Calculated properties

Li4O12Ti5 (C2/c) was studied in r2SCAN+U, where its BTE-calculated LTC along the a axis at room temperature using r2SCAN+U equals 3.55 W m⁻¹ K⁻¹, its b-axis lattice thermal conductivity κ_l at room temperature from Boltzmann transport theory at the r²SCAN+U level equals 3.27 W m⁻¹ K⁻¹, its r²SCAN+U Boltzmann transport lattice thermal conductivity κ_lat along [001] at room temperature equals 2.52 W m⁻¹ K⁻¹, its largest eigenvalue of κ_lat (r2SCAN+U, phonon BTE, T = 300 K) equals 3.63 W m⁻¹ K⁻¹, its thermal-conductivity-weighted median phonon mean free path Λ_50 at room temperature (Boltzmann transport, r2SCAN with Hubbard U) equals 14.0 nm and its κ_l,avg (300 K, isotopically pure, BTE, r²SCAN+U) equals 3.15 W m⁻¹ K⁻¹.
Within Boltzmann equation in r2SCAN, GeO8Ti3 (P2/m) (temperature: 300, grain: 20) is found to have a lattice thermal conductivity (κ_xx + κ_yy + κ_zz)/3 at room temperature (r2SCAN, BTE) of 5.89 W m⁻¹ K⁻¹, a minimum principal component of κ_ph(300 K) from the BTE at the r²SCAN level of 3.99 W m⁻¹ K⁻¹, a max/min LTC anisotropy at room temperature (DFT-r2SCAN + BTE) of 2.20, a mean fractional phonon linewidth at room temperature from r²SCAN Boltzmann transport calculations of 5.60 %, a wave-like tunneling fraction of the lattice thermal conductivity at room temperature from the Boltzmann transport equation with r2SCAN of 17.39 % and a r2SCAN orientationally averaged lattice thermal conductivity κ_lat for 20 nm grains at room temperature of 4.05 W m⁻¹ K⁻¹.
zircon gadolinium orthovanadate (temperature: 300) was studied in Boltzmann equation in the hybrid HSE06 (remark: without scattering by spins), where its average lattice thermal conductivity at room temperature from the Boltzmann transport equation (HSE06) equals 7.70 W m⁻¹ K⁻¹, its phonon thermal conductivity κ_ph in the direction where it is lowest, from the Boltzmann equation with HSE06 at room temperature equals 7.07 W m⁻¹ K⁻¹ and its max/min LTC anisotropy at room temperature (DFT-HSE06 + BTE) equals 1.26. Experiment gives it a thermal conductivity of 9.9 W/(m K) (zircon, single crystal, along a, 300 K, undoped).
RuTm2 (I4/mcm) was studied in DFT-r2SCAN, where its formation energy from the elements equals -0.44 eV/atom.
CClGd2 (P63/mmc) was studied in DFT-r2SCAN, where its shear elastic modulus equals 47 GPa and its Young modulus equals 118 GPa.
beta′-RuTa was studied in DFT-r2SCAN, where its formation energy from the elements equals -0.35 eV/atom.
B-ditantalum pentoxide (C2/c) was studied in r2SCAN+rVV10, where its average volume per atom equals 11.8 Å^3/atom. In the lab, Ta2O5 (Pmmm) shows a volume of 12.73 Å³/atom (diffraction).
Within DFT-r2SCAN, CaMg2F6 (P42/mnm) is found to have a static relative permittivity of 5.9.